We ran r2SCAN meta-GGA on Ho2LuRu2Si3 (Cmcm) and found that its mean atomic volume is 18.6 Å³ per atom.
When PdIn3 (I-4) is calculated with r2SCAN meta-GGA, the net spin moment is 0.00 μ_B/atom.
We ran r2SCAN+rVV10 on Pb2CdS3 (Pnma) and found that its formation enthalpy is -0.65 eV per atom.
We ran a search for hops corrected in HSE06 (with a learned potential, which alone relaxed some or all structures) on Ca7Cu17O24 (Pmm2) and found that its HSE06 migration energy for vacancy-mediated O diffusion along the most favorable pathway is 1.02 eV.
In experiments on TiSn2O4 (P42/mbc), the optical gap is 1.5 eV (roughly, the onset of the photovoltage, at an unstated temperature, by surface photovoltage spectroscopy, on a powder). When TiSn2O4 (P42/mbc) is calculated with HSE06 hybrid DFT, the calculated Eg (direct) is 2.00 eV and the calculated E_gap with SO coupling is 1.95 eV.
When Tl2Ca11Co3(SeO3)16 (C2) is calculated with r2SCAN+U, the density ρ is 3.79 g cm⁻³ and the energy relative to competing phases is 23 meV/atom.
We ran r2SCAN+rVV10 on Zr3S4 (Cmmm) and found that its elongation of the equilibrium crystal habit is 1.01, its flatness of the Wulff construction is 1.02, its area fraction of the dominant facet family in the Wulff shape is 48 %, its surface energy weighted by Wulff facet area fractions is 0.85 J m⁻², its formation energy of a 5 nm nanoparticle is -1.699 eV per atom and its Wulff shape sphericity Ψ is 0.89.
When the (010) surface of KLaCu2Sb2S6 (Pmn21) is calculated with the study of adsorption in HSE06 (starting from r2SCAN+rVV10's structures), the E_ads of CO (HSE06) is -0.29 eV.
When In2Ga13RhO24 (P1) is calculated with r2SCANh, the formation enthalpy is -1.98 eV per atom.
When MgNiSiO4 (P4122) is calculated with r2SCAN+U, the formation enthalpy is -2.59 eV per atom.
We ran r2SCAN meta-GGA on Rb2MgAu9 (Pmm2) and found that its mean atomic volume is 22.2 Å³ per atom.
When the (1-10) face of CuV2O6 (P-1) is calculated with r2SCAN meta-GGA, the surface energy γ is 0.38 J m⁻².
When MnTi2O5 (Cmcm) is calculated with HSE06 hybrid DFT, the calculated Eg (direct) is 2.70 eV.
When In2Ta4O11 (R-3c) is calculated with r2SCAN meta-GGA, the formation enthalpy is -2.69 eV per atom.
When La2FeAlO6 (R32) is calculated with r2SCAN meta-GGA, the mean atomic volume is 11.5 Å³ per atom.
We ran r2SCAN meta-GGA on ReZn5Al (Immm) and found that its density ρ is 8.41 g cm⁻³, its energy relative to competing phases is 44 meV/atom, its atomization energy per atom is 2.73 eV per atom and its density of states at the Fermi energy is 0.27 per eV per atom.
When KNaSb2F10 (P1) is calculated with derived from HSE06, and from the study of self-trapping (r2SCAN+rVV10, with the carrier's self-interaction removed), with any spin-orbit correction, the calculated energy gap, corrected for any spin-orbit coupling, minus the depth of the self-trapped hole (STH) state measured from the VBM is 1.00 eV.
When Sc2WO6 (P-31m) is calculated with r2SCAN meta-GGA, the modulus of rigidity (G) is 121 GPa and the E-modulus is 306 GPa.
When FeCo2As3 (Pnma) is calculated with r2SCAN meta-GGA, the compression modulus is 132 GPa.
We ran r2SCAN meta-GGA on BiO2 (Pna21) and found that its density ρ is 9.00 g cm⁻³, its energy relative to competing phases is 0 meV/atom and its atomization energy per atom is 3.75 eV per atom.
When La6Sc4Al5BO24 (I-4c2) is calculated with an estimate of Ce³⁺'s light (r2SCAN+U ΔSCF and a learned potential's force constants), the estimated Ce³⁺ Stokes shift is 0.44 eV and the estimated bandwidth of each component of the Ce³⁺ emission doublet at 300 K is 291 meV.
When the (10-14) face of ZrTaC2 (R-3m) is calculated with DFT-LDA, the surface energy γ is 1.92 J m⁻².
We ran r2SCAN meta-GGA on ordered Mg0.25Zn0.75O (P63mc) and found that its modulus of rigidity (G) is 44 GPa and its E-modulus is 119 GPa.
When ordered Ge0.05Si0.95C (P3m1) is calculated with HSE06 hybrid DFT, the calculated E_gap with SO coupling is 3.10 eV.